With PBEsol, we obtain for MnCuAlSn (P4mm) ((001) biaxial strain, ε = +3.6%) a lattice parameter a of 3.206 Å, a cell parameter along the c axis of 5.862 Å, a volumetric mass density of 7.282 g/cm³, an average distance from each atom to its closest neighbor of 2.645 Å, a minimum distance from Al to its nearest neighbors of 2.607 Å and a maximum first-shell Al–neighbour separation r_max of 2.628 Å. Calculations on Lu3PbS4 (Pm-3m) (lattice fixed to that of Lu3ScS4) with PBE yield an average distance from each atom to its closest neighbor of 2.675 Å and a ⟨d_NN⟩ (Pb site, 6-fold coordination) of 2.675 Å. Calculations on tetragonal SrSnO3 (biaxially strained by +3% in the (100) plane, cell otherwise fixed) with r2SCAN (remark: doubtful) yield a harmonic average of the effective mass of holes over crystal directions of 1.597 m_e. Calculations on Cs2LiLaI6 (Fm-3m) with PBEsol yield a formation energy per atom of -1.67 eV per atom. Calculations on Ru2Pt (P-62m) with PBE yield a DOS within ~0.2 eV of E_F of 1.203 states/eV per atom. With PET-OMat-S (machine-learned potential), we obtain for VWO5 (I4mm) a lowest zone-center optical phonon frequency (negative if imaginary) of -552.2 cm-1. Calculations on Ba2SrTi3O9 (Cmm2) ((010) biaxial strain, ε = -2.4%) with PBEsol yield a lattice parameter a of 5.444 Å, a b-axis length of 16.95 Å, a cell parameter along the c axis of 3.902 Å, a volumetric mass density of 5.994 g/cm³, an average distance from each atom to its closest neighbor of 2.102 Å and a minimum distance from O to its nearest neighbors of 1.932 Å. With MACE-MPA-0 (machine-learned potential), we obtain for VMoN2 (P-3m1) ((0001) biaxial strain, ε = -2.4%) a strain energy E_s of 21.79 meV per atom and a mean in-plane stress σ_∥ (positive = tensile) of -16.07 GPa. With r2SCAN, we obtain for Pd3IrPt2Ge3 (Pm) ((010) biaxial strain, ε = +1.5%) a lattice parameter a of 6.450 Å, a b-axis length of 3.660 Å, a cell parameter along the c axis of 6.454 Å, a volumetric mass density of 13.35 g/cm³, an average distance from each atom to its closest neighbor of 2.500 Å and a minimum distance from Pd to its nearest neighbors of 2.462 Å. With PBEsol, we obtain for rhombohedral Al4C3 (R-3m) a lowest zone-center optical phonon frequency (negative if imaginary) of 166.6 cm-1. Calculations on rock-salt SrS with GW (G0W0@PBE) yield a computed VBM–CBM gap of 3.96 eV. Experiment gives SrS (Fm-3m) a band gap of 4.32 eV (an indirect gap, at an unstated temperature). Calculations on PbLaTi2O6 (R32) with PET-OMat-S (machine-learned potential) yield a second-order elastic constant C44 of 42.96 GPa.